First-principles data

Th3Pd5 [P-62m] | r²SCAN+rVV10 | magnetization M: 0.00 μB per atom
AgMoO2(PO4) [C2] | r²SCAN | volume: 14.9 Å3/atom [expt.: AgMoO2(PO4) (P21/c): volume = 12.73 Å³/atom (diffraction)]
Sm3BiO7 [Amm2] | r²SCAN (remark: without LO-TO splitting) | ω_max(Γ): 730 cm⁻¹
WNiIr2(1 1 0) surface [Cmcm], spin polarisation off | PBEsol | E_surf: 2.92 J/m²
BaPdAl3 [I4mm] | PBEsol | calculated density: 4.95 g/cc | DOS at E_F: 0.53 per eV per atom
LiCu3Ga2 [P-3m1] | r²SCAN | volume: 12.7 Å3/atom
HT-lithium cobaltate | r²SCAN+U | Γ_4ph/Γ_total of heat-carrying phonons at room temperature (r2SCAN+U, BTE): 15 % | largest eigenvalue of κ_lat (r2SCAN+U, phonon BTE, T = 300 K): 41.13 W m-1 K-1 | phonon mean free path at 50% cumulative lattice thermal conductivity at room temperature (BTE, r2SCAN+U): 29.4 nm | directionally averaged isotopically pure lattice thermal conductivity κ_lat at room temperature from the Boltzmann transport equation with r²SCAN+U: 30.66 W m-1 K-1 | relative increase in r²SCAN+U κ_ph at room temperature with isotope scattering switched off: 1.4 %
K2MgGeI6 [R3] | r²SCAN+rVV10 | enthalpy of formation: -1.08 eV atom⁻¹
YScB4C4 [P4/m] | r²SCAN | enthalpy of formation: -0.47 eV atom⁻¹
caesium tetrachloropalladate(II) [P4/mmm] | r²SCAN+rVV10 | highest Γ-point phonon frequency without LO–TO splitting: 315 cm⁻¹ | Raman shift of the most intense peak: 96 cm⁻¹ | Raman scattering efficiency of the strongest peak above 50 cm⁻¹: 126.3 10⁻⁹ per cm and steradian | differential Raman cross-section per unit volume summed over all non-LO lines above 50 cm⁻¹: 352.8 10⁻⁹ per cm and steradian | integrated intensity of the strongest Raman peak relative to the total above 50 cm⁻¹ (LO modes excluded): 36 %
hydrogen iodide [P42/n] | r²SCAN+rVV10 | calculated E_gap: 4.11 eV
gallium sesquisulfide [C2/c] | r²SCAN+rVV10 | calculated density: 3.57 g/cc | decomposition energy ΔE_d (compound minus competing phases): 53 meV atom⁻¹ | cohesion energy: 3.82 eV atom⁻¹ [expt.: Ga2S3 (Cc): density = 3.65 g/cm³ (298 K), cohesive energy = 3.92 eV per atom (heats of formation)]
BiTaBr2F6 [C2] | r²SCAN+rVV10 | calculated density: 5.96 g/cc | cohesion energy: 4.56 eV atom⁻¹
CaMg2Ga2N4 [C2/m] | r²SCAN | magnetization M: 0.00 μB per atom
BiInTeSe2 [P63mc], spin polarisation off | HSE06+D3 | volume: 27.2 Å3/atom
Ag2BaSnSe4 [I222] | r²SCAN+rVV10 | calculated density: 5.89 g/cc | decomposition energy ΔE_d (compound minus competing phases): -26 meV atom⁻¹ | cohesion energy: 3.72 eV atom⁻¹ [expt.: density = 5.941 g/cm³ (orthorhombic, calculated from X-ray cell)]
Mg3SbI3 [Pm-3m] | r²SCAN+rVV10 | effective mass of electrons: 0.23 m₀
MgCdSn2O6 [R3] | HSE06 | calculated min. direct gap: 3.25 eV | calculated density: 6.54 g/cc | decomposition energy ΔE_d (compound minus competing phases): 47 meV atom⁻¹
ordered Hf0.5Zr0.5O2 [P-4m2] | r²SCAN (remark: without LO-TO splitting) | ω_max(Γ): 660 cm⁻¹
HgMo3Te2Se4 [P-6m2] | r²SCAN+rVV10 | magnetization M: 0.00 μB per atom
NaZn4P3 [R-3m] | HSE06 | calculated min. direct gap: 1.60 eV
Ac2BiTe [R-3m] | PBEsol with the coupling to phonons | linear specific heat coefficient: 4.90 mJ/(mol K²)
Li4Au2InGe [P-4m2] | r²SCAN, for the best-conducting or the mean polarisation (remark: above a zero of ε1 at 2.67 eV that is too damped to count) | lowest plasmon resonance energy (max-conductivity or avg. polarization): 11.75 eV
CaIrB [Cmce] | PBE | magnetization M: 0.00 μB per atom
1T-TaS2 [P-3m1] | vdW-DF-cx | enthalpy of formation: -1.11 eV atom⁻¹ [expt.: TaS2 (P63/mmc): formation enthalpy = -354 kJ/mol (powder, Kubaschewski's thermochemical tables)]
Mg3Al2Si6O18 [Cccm] | r²SCAN | high-frequency dielectric constant: 2.34 | lowest optical phonon frequency ω_opt(Γ): 75 cm⁻¹ | highest Γ-point phonon frequency including LO–TO splitting: 1228 cm⁻¹
anti-K2NiF4-type K4OBr2 | r²SCAN+rVV10 | magnetization M: 0.00 μB per atom
YHSe [P-6m2], carriers: holes | PBEsol, with HSE06's band energies | acoustic-phonon contribution to the hole resistivity, to the nearest 5%: 5 % | hole density-of-states effective mass (HSE06 bands): 0.30 m₀
CsBi(SO4)2 [P321] | HSE06 | calculated min. direct gap: 5.93 eV
NbOCl2 [C2], gap: HSE06, wavelength: 420, thickness: 500 | r²SCAN+rVV10 with independent particles and HSE06's gap, at long wavelengths | static refractive index in the independent-particle approximation: 2.27 | Δn(ω→0) in the IPA: 0.483
Eu2SnCl6 [P-62m] | r²SCAN | calculated min. direct gap: 1.04 eV
MgB2C2 [P-3m1] | an independent-particle absorption spectrum (r²SCAN, shifted to HSE06's gap) | IPA optical dielectric constant: 7.03 | Δn(ω→0) in the IPA: 0.486 | static refractive index in the independent-particle approximation: 2.65 | V_d: 21.8 | polarization anisotropy of the absorption onset: 0.77 eV | calculated optical absorption edge minus bandgap: 1.30 eV